Computed values

| Compound | Symmetry | System | Method | Remark | Result | experiment |
|---|---|---|---|---|---|---|
| Ni$_{3}$Cu$_{7}$ | Cm, no. 8 | - | PET-OMat-S (machine-learned potential) | without LO-TO splitting | highest zone-center phonon frequency 268 cm-1 | - |
| C$_{7}$H$_{7}$BrO$_{4}$ | P-1, no. 2 | - | DD-PBE0 | - | computed band gap 5.4 eV | - |
| C$_{4}$H$_{8}$N$_{2}$O$_{4}$ | C2/m, no. 12 | - | PET-MAD-S 1.6+D3(BJ) (machine-learned potential) | - | volume 9 Å³/atom | volume = 9.35 Å³/atom (diffraction) |
| C$_{10}$Cl$_{4}$N$_{4}$S$_{4}$ | P2$_{1}$/c, no. 14 | - | SCAN+rVV10 | - | computed smallest direct gap 1.879 eV | - |
| Ruddlesden-Popper Ba$_{2}$SnO$_{4}$ | - | +2% uniaxial strain along [110], other dimensions held | GGA-PBEsol | - | median energy of the optical transitions 7.938 eV; energy relative to the unstrained cell 3.219 meV/atom; uniaxial stress, positive in tension 3.438 GPa | - |
| Ir$_{3}$Pt$_{9}$Al$_{4}$ | Amm2, no. 38 | - | SevenNet-l3i5 (machine-learned potential) | - | volume 15 Å³/atom | - |
| SrNi$_{3}$O$_{4}$ | Cmmm, no. 65 | on the lattice of SrCu3O4 | HSE06 hybrid DFT | - | net magnetic moment 0.2 μB/atom | - |
| Ti$_{4}$CdSiC$_{2}$ | P-6m2, no. 187 | - | MS-PBEl | - | density of states within about 0.2 eV of the Fermi level 0.404 states/eV per atom | - |